- α-TiCr2, +3% biaxial strain in the (001) plane: OFR2 volume 13.3 Å³/atom [experiment: unstrained TiCr2 (P63/mmc): volume 14.05 Å³/atom (diffraction)]
- Nb2WMo (P4/mmm): WC density of states within about 0.4 eV of the Fermi level 0.703 states/eV per atom
- MgS2 (Pnnm): HISS+SOC lowest optical phonon at the zone centre (negative if imaginary) 94.63 cm⁻¹
- MgH2 (Fm-3m): SCAN density of states within about 0.2 eV of the Fermi level 0.058 states/eV per atom
- Mg3N2 (R-3c): DFT (LDA) (remark: doubtful: it includes the strain energy of another functional's geometry) formation energy -1.01 eV/atom [experiment: Mg3N2 (Ia-3): formation enthalpy -461.8 kJ/mol, or -0.9572 eV/atom (298 K)]
- RbO2Cl (Cmcm): r²SCAN+D4 static dielectric constant 5.4
- ZrGe (Cmcm): SCAN density of states within about 0.2 eV of the Fermi level 0.311 states/eV per atom, mean Fermi velocity 4.617 10⁵ m/s
- NaZn2AlS4 (I-42m): MACE-MPA-0 (machine-learned potential) elastic constant C44 31.79 GPa, Poisson's ratio (Hill average) 0.341, longitudinal speed of sound in a polycrystal 5.320 km/s, transverse speed of sound in a polycrystal 2.611 km/s, elastic Debye temperature 313.6 K
- Rb2SnGeSbBi (Cm): DFT-HSE06 energy of mixing from Rb2Sn2SbBi and Rb2Ge2SbBi in the P3m1 structure 7.746 meV/atom
- Na3O4F (I4/mmm): SevenNet-l3i5 (machine-learned potential) lowest optical phonon at the zone centre (negative if imaginary) -132.2 cm⁻¹
- Sr4SeS5 (Cm): DFT-HSE06 calculated smallest direct gap 2.732 eV
- CsK2Br3 (I4/mmm): rSCAN electron effective mass 0.39 m_e
- Na3YO3 (Pm-3m), on the lattice of Na3LaO3: DFT-HSE06 calculated band gap 2.90 eV
- Li2GeSe3 (Imm2), +2% biaxial strain in the (001) plane: DFT (LDA) volume 22.6 Å³/atom
- In2Pb (C2/m): DFT (LDA) (remark: without LO-TO splitting) highest zone-center phonon 102 cm-1
- WVSe3Te (P3m1), on the lattice of WMoSe3Te: PBEsol+DMFT calculated band gap 0.00 eV
- Zn2Y2Cu2As3P (Cm), +1% biaxial strain in the (001) plane: r²SCANh+SOC calculated band gap 0.51 eV
- Ta3CN2 (P-62m): DFT-PBEsol formation energy -1.01 eV/atom
- SnSeTe (C2/m), on the lattice of PtSeTe: BEEF-vdW density of states within about 0.2 eV of the Fermi level 0.355 states/eV per atom
- Fe2NiPd (Cmmm), on the lattice of Fe2PtPd: MS0 calculated band gap 0.00 eV
- PbTa2O6 (P4/mmm), +1.5% uniaxial strain along [001]: DFT-HSE06 calculated band gap 3.18 eV
- Ti2MoSb (P4/mmm): DFT (LDA) (remark: without LO-TO splitting) highest zone-center phonon 285 cm-1
- InGa2N2As (Imm2), +0.75% biaxial strain in the (001) plane: MACE-MPA-0 (machine-learned potential) (remark: doubtful: it relaxed to a cell whose proportions differ from the given one's by over 8%) volume 16.5 Å³/atom
- SrPd2In (P63/mmc), +1% uniaxial strain along [11-20]: DFT-r2SCAN mean transverse strain -0.347 %
- Ba2LuPO6 (Fm-3m): DFT-r2SCAN (remark: without LO-TO splitting) highest zone-center phonon 755 cm-1
- ScCuS2 (P-421m): DFT-r2SCAN formation energy -1.49 eV/atom
- InAlSb2 (R3m), on the lattice of InGaSb2: SevenNet-l3i5 (machine-learned potential) lowest optical phonon at the zone centre (negative if imaginary) 25.09 cm⁻¹
- Pb5ZnS5Te (Cm): DFT-HSE06 calculated band gap 1.51 eV
- Li2SrI4 (C2/m): evGW0@r²SCAN calculated band gap 6.56 eV
- HfTe (I41md): PET-OMat-S (machine-learned potential) highest zone-centre vibration of the computed cell 188.4 cm⁻¹
- Ca2LaO3 (P-3m1): MACE-MPA-0 (machine-learned potential) bulk modulus 108 GPa
- BaLiCu2 (R3m): DFT-r2SCAN formation energy 0.04 eV/atom